DFT results

WMoS4, sheet by PBE => E_vac − E_CBM 4.10 eV
Hg3SiO5 (P4/nmm) by MACE-MPA-0 (machine-learned potential) => softest optical mode frequency at q = 0 (negative if unstable) -139.3 cm⁻¹
CdBiO2Cl, nanosheet by WC => orientationally averaged effective hole mass (harmonic average) 3.040 m0
Al2O3 (R3m) by GW (G0W0@PBE) => calculated minimum direct band gap 6.698 eV; vs measured: Al2O3 (hR10, R-3c): band gap = 8.7 eV (ceramic, >99% purity)
SrMgOsO4 (I4mm) by HSE06 => calculated E_gap 0.00 eV
HfSSe (C2/m), +0.75% shear strain between [010] and [001] by PBE+D3(BJ) => calculated E_gap 0.39 eV
magnesium silicon nitride (MgSiN2) (P3m1) by MACE-MPA-0 (machine-learned potential) => softest optical mode frequency at q = 0 (negative if unstable) 174.6 cm⁻¹
orthorhombic lanthanum tantalate, +4.5% shear strain between [100] and [010] by r2SCAN => electron effective mass 1.54 m0
CeYCo4Si4 (C2/m), +2% biaxial strain in the (001) plane, other dimensions held by rVV10 (remark: doubtful) => electronic density of states near the Fermi level (within about 0.2 eV) 0.841 states/eV per atom
Al3C2Si (P63/mmc), on the lattice of Ti3C2Si by PBEsol => mean NN distance 2.161 Å, mean distance between the Al site and its first-shell neighbors 2.079 Å
SnGe2Se2Te (P-3m1) by PBE => formation energy -0.25 eV per atom
Sr2ScCrO5 (Ima2) by r2SCAN => largest atomic spin magnetic moment 2.780 Bohr magnetons
Ga3AlP4 (P-4m2) by PET-MAD-S 1.6 (machine-learned potential) => second-order elastic constant C44 63.52 GPa, Poisson's ratio ν_H in the Hill approximation 0.243, theoretical Vickers hardness (H_v, empirical model) 7.376 GPa, speed of sound (longitudinal, polycrystalline) 6.251 km/s, v_t (polycrystal) 3.643 km/s, elastic Debye temperature θ_D 441.0 K
WMoS2Te2 (P3m1) by GW (G0W0@PBE) => calculated E_gap 0.72 eV
La2YAl3O9 (P-3m1), +1.6% uniaxial strain along [11-20] by AM05 => calculated minimum direct band gap 3.290 eV
silver carbonate (Ag2CO3) (C2/m), at 2.5 GPa by r2SCAN => calculated minimum direct band gap 0.754 eV
GaAl3N4 (Cm) by PBEsol => V/N 10.7 Å³ per atom
NaI (Fm-3m), at 3 GPa by LDA => V/N 27.4 Å³ per atom; vs measured: NaI (Fm-3m) at ambient pressure: volume = 33.90 Å³/atom (diffraction)
HfZrCl8 (P2), +3% biaxial strain in the (001) plane, other dimensions held by rev-vdW-DF2 => calculated E_gap 3.51 eV
MgRuO3 (R-3) by rev-vdW-DF2 (remark: doubtful: it includes the strain energy of another functional's geometry) => formation energy -1.79 eV per atom
CsHgBr3 (Pm-3m), at 0.5 GPa by r2SCAN => electronic density of states near the Fermi level (within about 0.2 eV) 0.088 states/eV per atom
Ba2SrZr3O9 (Amm2) by SevenNet-l3i5 (machine-learned potential) => G_VRH 61.41 GPa, VRH-averaged elastic modulus E 161.5 GPa, Poisson's ratio ν_H in the Hill approximation 0.315, speed of sound (longitudinal, polycrystalline) 6.329 km/s, v_t (polycrystal) 3.290 km/s, elastic Debye temperature θ_D 442.3 K
SnSi7 (R3m), +1% biaxial strain in the (0001) plane by PBE (remark: doubtful: the gap is so narrow that the bands may be crossed or inverted) => calculated minimum direct band gap 0.273 eV
TiW (Cmmm), -2% biaxial strain in the (001) plane by PBE => V/N 15.8 Å³ per atom
Sc4C3N (Pm-3m) by PBEsol => V/N 12.1 Å³ per atom
NbMoS2Se2, nanosheet by PBEsol => WF 5.75 eV
V2CrCo3Ga2 (Pn-3m) by PBE => formation energy -0.26 eV per atom
wurtzite GaN (P63mc) by r2SCAN => V/N 11.4 Å³ per atom; vs measured: volume = 11.52 Å³/atom (diffraction)
rocksalt indium arsenide by LDA => electronic density of states near the Fermi level (within about 0.2 eV) 0.568 states/eV per atom, average Fermi velocity 8.519 10⁵ m/s
TiSiC2 (P3m1) by GW (G0W0@PBE) => calculated minimum direct band gap 1.751 eV
ScTaAl2As2 (F222) by PBEsol => V/N 16.7 Å³ per atom
TiV4Si3 (I4/mcm), -3% biaxial strain in the (001) plane by r2SCAN => strain-induced change in total energy 34.28 meV atom⁻¹, average of the two in-plane principal stresses (tension taken as positive) -13.71 GPa